Simulation summary

## Rb₃(CO₃)F (space group R-3c, rhombohedral)
r²SCAN+rVV10 results
calculated least direct gap: 4.28 eV

## SiB4O5N2 (space group Imm2)
DFT-r2SCAN results
calculated least direct gap: 3.21 eV

## SrLa₂H₈ (space group I4/mmm, tetragonal)
DFT-HSE06 results
calculated least direct gap: 2.58 eV
density: 4.66 g/cm³
energy above competing phases: 29 meV/atom

## lithium hafnate (space group C2/c, monoclinic)
DFT-HSE06 results
calculated least direct gap: 6.11 eV

## Si₂O₃(OH)₂·2H₂O (space group P1, triclinic)
r²SCAN+rVV10 results
calculated least direct gap: 6.17 eV

## ilmenite NaSbO3 (space group R-3)
DFT-r2SCAN results
calculated least direct gap: 3.78 eV
observed: band gap = 3.6 eV (ilmenite)

## PbReO4Cl (space group Pmn21)
DFT-HSE06 results
calculated least direct gap: 4.70 eV

## bromine monochloride (space group C2/m, monoclinic)
DFT-HSE06 results
calculated least direct gap: 1.53 eV

## CsKSn₂ (space group C2/c, monoclinic)
DFT-HSE06 results
calculated least direct gap: 1.40 eV

## Ba₅In₄Te₄S₇ (space group Imm2, orthorhombic)
DFT-HSE06 results
calculated least direct gap: 2.00 eV
observed: band gap = 2.13 eV (optical absorption edge)

## Au2InGaSe4 (space group I222)
DFT-HSE06 results
calculated least direct gap: 1.59 eV

## TiSn(BO₃)₂ (space group R-3, rhombohedral)
DFT-HSE06 results
calculated least direct gap: 3.23 eV

## Hg2CdO2 (space group C2/m)
DFT-HSE06 results
calculated least direct gap: 1.63 eV

## MgBe₄CdAs₄ (space group R3m, rhombohedral)
DFT-HSE06 results
calculated least direct gap: 1.42 eV
density: 4.59 g/cm³

## Ba2Si2O5Cl2 (space group R32)
DFT-HSE06 results
calculated least direct gap: 6.43 eV

## Ca₂YCuS₄ (space group C2/m, monoclinic)
DFT-HSE06 results
calculated least direct gap: 2.27 eV

## NaAg₃Bi₂O₆ (space group C2, monoclinic)
DFT-HSE06 results
calculated least direct gap: 2.38 eV
density: 7.11 g/cm³

## Cs₂KAlP₂ (space group Ibam, orthorhombic)
DFT-HSE06 results
calculated least direct gap: 1.73 eV

## BiSiTe₃ (space group R-3, rhombohedral)
DFT-HSE06 results
calculated least direct gap: 1.24 eV
calculated band gap with spin-orbit coupling: 0.40 eV
observed: band gap = 0.25 eV (infrared absorption edge)

## CsMnFeSe3 (space group C2221)
DFT-HSE06 results
calculated least direct gap: 1.82 eV

## lead selenide (space group I4₁/a, tetragonal)
DFT-HSE06 results
calculated least direct gap: 1.56 eV
observed: PbSe (rocksalt, Fm-3m): smallest direct gap = 0.29 eV (300 K, direct)

## KVCl₃ (space group Pnma, orthorhombic)
r²SCAN+U+rVV10 results
calculated least direct gap: 2.99 eV

## CuNi₂O₃ (space group C2/m, monoclinic)
DFT-r2SCAN results
calculated least direct gap: 1.12 eV

## copper(I) sulfide (space group Cmcm, orthorhombic)
DFT-HSE06 results
calculated least direct gap: 1.68 eV
observed: Cu2S (γ (chalcocite), P21/c): smallest direct gap = 1.83 eV (film, 300 K, transmission and reflection)

## Mn₂TeO₆ (space group P-31m, trigonal)
DFT-PBE results
calculated least direct gap: 0.71 eV

## β-TeI (space group C2/m)
DFT-HSE06 results
calculated least direct gap: 1.62 eV
observed: TeI (P-1): band gap = 1.1 eV (300 K, thermal activation)

## CsTlO (space group C2/m, monoclinic)
DFT-HSE06 results
calculated least direct gap: 2.57 eV

## SrCuTeO₄ (space group Cc, monoclinic)
r²SCAN+rVV10 results
calculated least direct gap: 1.22 eV

## K4BaU3O12 (space group Im-3m)
DFT-HSE06 results
calculated least direct gap: 3.91 eV

## Al₂B₃O₆N (space group R3m, rhombohedral)
DFT-HSE06 results
calculated least direct gap: 7.81 eV

## KAgS (space group Cmcm, orthorhombic)
DFT-HSE06 results
calculated least direct gap: 3.49 eV

## delafossite cuprous chromite
DFT-r2SCAN results
calculated least direct gap: 2.14 eV
observed: smallest direct gap = 3.24 eV (powder, 295 K, diffuse reflectance)